Pt2ZnAl2 (P-3m1, #164), at 8 GPa by r2SCAN meta-GGA => calculated band-gap energy 0.0 eV
C18H22Al2O4Se2 (P-1, #2), at 4 GPa by DD-r2SCANH => calculated band-gap energy 5.8 eV
WRu (Pm-3m, #221), on the lattice of TiRu by HISS => calculated band-gap energy 0.0 eV [experiment: unstrained WRu (phase not stated): band gap 0 eV (a metal, no gap)]
Rb2CuAuCl2Br4 (I4/mmm), at 1.5 GPa by GW (G0W0 from HSE06) (remark: doubtful) => calculated band-gap energy 1.0 eV
Hg2AgSb (Amm2, #38) by HSE06 hybrid DFT => calculated band-gap energy 0.0 eV
NaHgN3O6 (R3, #146) by AM05 => calculated band-gap energy 0.9 eV
MnRh5Cu2 (I4/mmm, #139), -0.8% biaxial strain in the (100) plane by HSE06 hybrid DFT => calculated band-gap energy 0.0 eV
IrPd3 (Pm-3m, #221), on the lattice of IrRh3 by HSE06 hybrid DFT => calculated band-gap energy 0.0 eV
InSnAs (I4mm, #107) by r2SCAN meta-GGA => calculated band-gap energy 0.0 eV
Ga4B3As7 (R3, #146) by HSE06 hybrid DFT => calculated band-gap energy 1.8 eV
Ga7AlTeSe7 (P3m1), at 4 GPa by evGW0@PBEsol => calculated band-gap energy 1.1 eV
PtNb2S6 (C2/m), +2.4% biaxial strain in the (001) plane by rev-vdW-DF2 => calculated band-gap energy 0.0 eV
NbMo7 (P4/mmm), +3.6% shear strain between [100] and [001] by DFT (PBEsol) => calculated band-gap energy 0.0 eV
Nb2Ga (I4/mmm) by HISS => calculated band-gap energy 0.0 eV
Na2La2AsCl5 (I4/mmm, #139) by PBE0 => calculated band-gap energy 1.2 eV
epsilon-FeSi (P213), -4.5% biaxial strain in the (110) plane, other dimensions held by HSEsol => calculated band-gap energy 1.3 eV [experiment: unstrained FeSi (B20 cubic chiral, P213): band gap 0.06 eV (single crystal, electrical resistivity)]